Calculated properties

## Li2ClBr (P-4m2, no. 115), at 0.5 GPa
AM05 results
computed minimum direct band gap: 5.330 eV

## TlGaCl6 (R-3)
r2SCAN meta-GGA results
formation enthalpy: -1.00 eV atom⁻¹

## Ag2CuTaTe4 (P-42m, no. 111)
r2SCAN meta-GGA results
cell volume per atom: 30.9 A^3/atom

## Ba2SrAs2O8 (R-3m, no. 166)
r2SCAN+D3(BJ) results
orientationally averaged effective hole mass (harmonic average): 2.691 m₀

## Ga5Al2P3Sb4 (R3m, no. 160), (0001) biaxial strain, ε = -3%
r2SCAN meta-GGA results
lowest optical phonon frequency at Γ (imaginary shown as negative): 30.47 cm-1

## Na3TlI4 (Cmmm)
r2SCAN+D3(BJ) results
⟨ε_∞⟩: 3.731
long-wavelength refractive index n_∞ averaged over polarisation directions: 1.932

## GdVO4 (gadolinium vanadate) (P4/nbm, no. 125), under uniaxial strain of -3% in the [110] direction, other dimensions fixed
optB86b-vdW+U+SOC results
largest local magnetic moment (spin contribution): 6.799 μB
largest single-atom μ_orb (magnitude): 0.007 μB

## NiGaSn (F-43m)
DFT (PBEsol) results
N(E) within ~0.2 eV of E_F: 0.351 states/eV per atom
Fermi velocity averaged over the Fermi surface: 9.379 10⁵ m/s
G_VRH: 42.86 GPa
E_VRH: 113.0 GPa
elastic tensor component C11: 160.9 GPa
elastic tensor component C12: 75.21 GPa

## CsNbCl6 (cesium hexachloroniobate(V)) (R-3, no. 148), at 8 GPa
CHGNet 0.3.0 (machine-learned potential) results
cell volume per atom: 23.0 A^3/atom

## TiRuAl (Cmcm, no. 63)
MACE-MPA-0 (machine-learned potential) results
cell volume per atom: 15.3 A^3/atom

## Fe6InSi (P4/mmm, no. 123)
PET-OMat-S (machine-learned potential) results
lowest optical phonon frequency at Γ (imaginary shown as negative): 83.82 cm-1

## SnHgSe2 (P6_3mc, no. 186)
rVV10 results
cell volume per atom: 30.9 A^3/atom

## Hf3Pt3Ge2C (I-4m2, no. 119), lattice parameters set to Ti3Pt3Ge2C values
PET-OMAD-S (machine-learned potential) results
remark: without LO-TO splitting
top zone-centre optical mode: 313 cm-1

## Mg2ZnCdSe4 (I-4, no. 82)
r2SCAN meta-GGA results
static relative permittivity: 8.1

## Be3CdZn3S7 (R3m, no. 160)
DFT (PBEsol) results
orientationally averaged effective hole mass (harmonic average): 0.747 m₀
G_VRH: 37.40 GPa
E_VRH: 97.16 GPa
elastic tensor component C11: 129.9 GPa
elastic tensor component C12: 51.13 GPa

## RbIBr2 (rubidium dibromoiodide) (R-3m, no. 166), lattice parameters set to CsIBr2 values
r2SCAN meta-GGA results
remark: without LO-TO splitting
top zone-centre optical mode: 161 cm-1

## TaZr2CN2 (I4mm, no. 107)
r2SCAN meta-GGA results
calculated density: 9.429 g/cc
average nearest-neighbor distance: 2.234 Å
lattice parameter a: 3.222 Å
length of lattice vector c: 13.69 Å
mean distance d_avg of the 6 nearest atoms from the Ta site: 2.258 Å

## rutile germanium dioxide, -2.25% biaxial strain parallel to (110), zero out-of-plane strain
TPSSh results
computed electronic band gap: 3.73 eV
measured: unstrained GeO2 (rutile, P42/mnm): band gap = 4.68 eV (10 K, optical absorption)

## In2Ga2S3Se (R3m, no. 160), (0001) biaxial strain, ε = +1%
r2SCAN+D3(BJ) results
lattice parameter a: 3.812 Å
length of lattice vector c: 47.84 Å
calculated density: 4.504 g/cc
average nearest-neighbor distance: 2.465 Å
shortest In–neighbor distance in the first coordination shell: 2.506 Å
longest In bond length in the first coordination shell: 2.788 Å

## Li5BrI4 (I4/mmm, no. 139)
r2SCAN meta-GGA results
cell volume per atom: 26.1 A^3/atom

## delta′-NbN (P63/mmc)
DFT (PBEsol) results
bulk resistivity at room temperature: 14.7 uOhm cm
measured: NbN (phase not stated): resistivity = 58 μΩ cm

## TaWV2C4 (P3m1, no. 156)
BLYP results
remark: doubtful: it includes the strain energy of another functional's geometry
formation enthalpy: -0.21 eV atom⁻¹

## CeNi2B2C (cerium nickel borocarbide) (I4/mmm, no. 139)
DFT (PBEsol) results
cell volume per atom: 10.9 A^3/atom

## stannite Cu2HgSnSe4 (I-42m, no. 121), shear strain of +1.5% between the [001] and [110] directions
PET-MAD-S 1.6+D3(BJ) (machine-learned potential) results
remark: without LO-TO splitting
top zone-centre optical mode: 226 cm-1